crystal & symmetry & system & experimental value & theory & calculated band gap [eV] \\
\hline
BBe$_{2}$MgO$_{12}$P$_{3}$ & C2, No. 5 & - & - & HSE06 hybrid DFT & 8.01 \\
As$_{2}$Ra$_{3}$S$_{8}$ & C2/c, No. 15 & - & - & r2SCAN meta-GGA & 1.97 \\
Cu$_{2}$O$_{4}$Pb & I4$_{1}$/a, No. 88 & - & - & r2SCAN meta-GGA & 0.00 \\
half-Heusler BiLiMg & - & start: HSE06 & band gap 0.4 eV (antifluorite type) & GW (G0W0 from HSE06) & 1.51 \\
O$_{6}$ReV & Pc, No. 7 & - & - & HSE06 hybrid DFT & 1.95 \\
F$_{6}$MgPb & R-3, No. 148 & - & - & HSE06 hybrid DFT & 5.59 \\
F$_{6}$HfZn & P-31c, No. 163 & - & - & DFT (PBE) & 6.12 \\
LiAlVF6 & P-31c & - & - & r2SCAN+U & 3.97 \\
Ca2Cr2O5 & Ima2 & - & - & r2SCAN+U & 1.11 \\
AuLaSn & F-43m, No. 216 & - & - & r2SCAN meta-GGA & 0.25 \\
beta-diantimony tetroxide & - & - & SbO2 (Pna21): band gap 3.26 eV (powder, UV-vis absorption at room temperature) & r2SCAN+rVV10 & 2.88 \\
Cu$_{3}$KO$_{4}$ & P4/mmm, No. 123 & - & - & HSE06 hybrid DFT & 2.29 \\
LiO$_{4}$Ti$_{2}$ & Imma, No. 74 & - & - & r2SCAN+U & 0.26 \\
Cl$_{3}$TlZn & Cmcm, No. 63 & - & - & r2SCAN meta-GGA & 3.66 \\
As2O3 & Cc & - & As2O3 (monoclinic, P21/c): band gap 4.0 eV & r2SCAN+rVV10 & 3.54 \\
strontium hydroxyfluoride & P3m1, No. 156 & - & - & r2SCAN+rVV10 & 4.95 \\
BBeLiO$_{3}$ & P6$_{3}$/m, No. 176 & - & - & HSE06 hybrid DFT & 6.83 \\
Fe$_{2}$Si$_{2}$Sr & I4/mmm, No. 139 & - & - & DFT (PBEsol) & 0.00 \\
CoH$_{7}$K$_{2}$ & P-42m, No. 111 & - & - & HSE06 hybrid DFT & 3.35 \\
KNaO$_{4}$S & P-3m1, No. 164 & - & - & HSE06 hybrid DFT & 6.98 \\
IrKO$_{6}$Rb$_{2}$ & C2/m, No. 12 & non-spin-polarized & - & r2SCAN meta-GGA & 0.65 \\
Rb2AgLuCl6 & Fm-3m & - & - & HSE06 hybrid DFT & 5.06 \\
lithium fluoride & P-6m2, No. 187 & - & LiF (NaCl structure, Fm-3m): band gap 13.6 eV & HSE06 hybrid DFT & 11.50 \\
Ca6Au2N3Cl & P-3m1 & - & - & HSE06 hybrid DFT & 1.46 \\
Cs3Ge2Cl9 & P3m1 & - & - & HSE06 hybrid DFT & 2.32 \\
F$_{6}$RbScZn & Pmma, No. 51 & - & - & r2SCAN meta-GGA & 5.28 \\
KTcO(AsO4) & C2/c & - & - & HSE06 hybrid DFT & 2.32 \\
Al$_{2}$Ga$_{6}$S$_{9}$ & P3m1, No. 156 & - & - & DD-RSH-CAM with spin-orbit coupling & 2.17 \\
AgScSe$_{2}$ & P2$_{1}$2$_{1}$2$_{1}$, No. 19 & - & - & HSE06 hybrid DFT & 1.67 \\
Si$_{2}$O$_{3}$(OH)$_{2}$·2H$_{2}$O & Fdd2, No. 43 & - & - & DD-r2SCANH & 10.71 \\
MgMnS$_{2}$ & R-3m, No. 166 & - & - & r2SCAN meta-GGA & 2.08 \\
tetragonal lanthanum oxyfluoride & - & - & - & HSE06 hybrid DFT & 6.09 \\